First-principles data

Formula & Symmetry & System & Functional & Remark & Result & lab value \\
\hline
CrO$_{8}$Sr$_{4}$Ta & Cmmm, orthorhombic & - & r2SCAN meta-GGA & - & largest spin moment on one atom 2.790 μB & - \\
As$_{2}$In$_{3}$P & Imm2, orthorhombic & - & PBE0 & - & theoretical band gap 1.32 eV & As2In3P (alloy, F-43m): band gap = 0.7 eV (0 K, transmission edge and photoluminescence) \\
Cs$_{2}$F$_{3}$I$_{3}$Pt & Fmm2, orthorhombic & - & DFT (PBEsol) & - & energy of formation -1.53 eV/atom & - \\
CaF2-type NiSi$_{2}$ & - & - & DFT (PBE) & - & density of states within about 0.2 eV of the Fermi level 0.304 states/eV per atom; mean Fermi velocity 6.913 10⁵ m/s; shear modulus (Hill average) 47.33 GPa; Young's modulus (Hill average) 128.0 GPa; elastic constant C11 179.4 GPa; elastic constant C12 126.2 GPa & - \\
GaAl4BN6 & P3m1 & - & HSE06@PBE & - & theoretical smallest direct gap 4.811 eV & - \\
ordered MoS$_{0.75}$Se$_{0.5}$Te$_{0.75}$ & Pm, monoclinic & - & DFT-LDA & - & hole mass (harmonic mean over directions) 1.347 m_e & - \\
Te-I & - & uniaxial strain ε = +2.25% along [1-100] & PET-OMAD-S (machine-learned potential) & without LO-TO splitting & top optical phonon 122 cm-1 & unstrained Te (trigonal, P3121): highest zone-centre phonon = 140 cm⁻¹ (300 K, Raman scattering) \\
MgSn5O6 & P4mm & -0.75% biaxial strain in the (001) plane & r2SCAN+D3(BJ) & - & mean electron mass 0.37 m_e & - \\
ordered AsSbSe$_{0.5}$Te$_{2.5}$ & Cm, monoclinic & - & PBE+D3(BJ) & - & mean distance from the As site to its 5 nearest neighbours 2.881 Å & - \\
ordered Ba$_{0.5}$Sr$_{0.5}$TiO$_{3}$ & Fm-3m, cubic & uniaxial strain ∥ [001]: -3%, transverse dimensions constant & DFT (PBE) & - & theoretical band gap 1.75 eV & Ba0.5Sr0.5TiO3 (alloy, Pm-3m): optical gap = 3.96 eV (film) \\
B2SbN & P-4m2 & - & DFT (PBEsol) & - & density of states within about 0.2 eV of the Fermi level 0.349 states/eV per atom; mean Fermi velocity 6.348 10⁵ m/s & - \\
N$_{2}$VZr & P3m1, trigonal & in the unit cell of NbVN$_{2}$ & DFT (PBE) & - & mean distance to the nearest neighbour 1.900 Å; mean distance from the Zr site to its 4 nearest neighbours 2.115 Å & - \\
FeTe & Cmme, orthorhombic & - & rev-vdW-DF2 & - & density of states within about 0.4 eV of the Fermi level 0.830 states/eV per atom; largest spin moment on one atom 1.784 μB & FeTe (P4/nmm): ordered moment = 2.3 μB (for Fe, approximate) \\
AsCuSe$_{2}$ & R3m, rhombohedral & - & DFT (PBEsol) & doubtful: it includes the strain energy of another functional's geometry & energy of formation 0.02 eV/atom & AsCuSe2 (phase not stated): formation enthalpy = -73.8 kJ/mol (298 K, EMF) \\
AgAu$_{3}$ & Pm-3m, cubic & in the unit cell of Au$_{3}$Zn & DFT-LDA & - & bulk modulus 217 GPa & - \\
CSi & R-3m, rhombohedral & uniaxial strain ε = +0.8% along [11-20] & SevenNet-l3i5 (machine-learned potential) & - & energy relative to the unstrained cell 0.641 meV/atom; uniaxial stress, positive in tension 2.282 GPa & - \\
AuCuO$_{2}$ & R-3m, rhombohedral & - & r2SCAN meta-GGA & - & density of states within about 0.2 eV of the Fermi level 0.456 states/eV per atom; mean Fermi velocity 3.476 10⁵ m/s & - \\
Zr2NiP & P21/m & +2.4% biaxial strain in the (001) plane & MACE-MPA-0 (machine-learned potential) & - & volume 17.1 Å³/atom & - \\
Ba$_{2}$HfO$_{6}$Pb & P4/mmm, tetragonal & - & r2SCAN meta-GGA & - & theoretical smallest direct gap 1.220 eV & - \\
ordered Mg$_{0.25}$Cd$_{0.25}$Zn$_{0.5}$O & P3m1, trigonal & +1.5% equibiaxial strain in (0001) & r2SCAN meta-GGA & - & energy relative to the unstrained cell 3.051 meV/atom; mean in-plane stress, positive in tension 2.548 GPa & - \\
orthorhombic La$_{2}$O$_{7}$Ti$_{2}$ & Cmc2$_{1}$, orthorhombic & - & DFT (PBEsol) & - & mean electron mass 1.40 m_e & - \\
Ru3Ga4 & C2/m & -0.5% biaxial strain in the (100) plane & DFT (PBEsol) & - & lattice constant a 11.72 Å; lattice constant b 4.047 Å; lattice constant c 5.072 Å; density 8.564 g/cm³; mean distance to the nearest neighbour 2.516 Å; shortest distance from Ga to its first shell of neighbours 2.516 Å & - \\
GeSi$_{7}$W$_{3}$Zr & I4mm, tetragonal & - & PET-OMAD-S (machine-learned potential) & - & lowest optical phonon at the zone centre (negative if imaginary) 126.7 cm⁻¹ & - \\
VCoSi & F-43m & - & HSE06 hybrid DFT & - & theoretical smallest direct gap 1.935 eV & - \\
Mn3Fe3Zr2N2 & P-4m2 & - & DFT (PBE) & - & density of states within about 0.2 eV of the Fermi level 0.625 states/eV per atom & - \\
KNi$_{2}$Se$_{2}$ & I4/mmm, tetragonal & +1.6% equibiaxial strain in (001) & DFT (PBE) & - & density of states within about 0.2 eV of the Fermi level 1.193 states/eV per atom; energy relative to the unstrained cell 1.736 meV/atom; mean in-plane stress, positive in tension 0.855 GPa & - \\
Al$_{2}$LuO$_{6}$Sc & P-3m1, trigonal & - & r2SCAN meta-GGA & - & energy of formation -3.64 eV/atom & - \\
ordered Ca$_{0.5}$Sr$_{0.5}$HfO$_{3}$ & Amm2, orthorhombic & - & DFT (PBE) & - & hole mass (harmonic mean over directions) 1.257 m_e & - \\
AlLa$_{3}$ & Pm-3m, cubic & - & MACE-MPA-0 (machine-learned potential) & - & bulk modulus 36 GPa & - \\
Cl$_{6}$Re & R-3, rhombohedral & at p = 6 GPa & r2SCAN+rVV10 & - & density of states within about 0.2 eV of the Fermi level 0.390 states/eV per atom; spin polarisation near the Fermi level 98.54 %; largest spin moment on one atom 0.939 μB & - \\
pyrite-type Se$_{2}$Zn & - & - & DFT-LDA & - & volume 19.5 Å³/atom & - \\
zinc-blende Si$_{0.5}$Ge$_{0.5}$ & F-43m, cubic & +1.2% equibiaxial strain in (110) & Tersoff (force field) & without LO-TO splitting & top optical phonon 442 cm-1 & Si0.5Ge0.5 (diamond-type random alloy, Fd-3m): highest zone-centre phonon = 490 cm⁻¹ (film, 300 K, Raman scattering) \\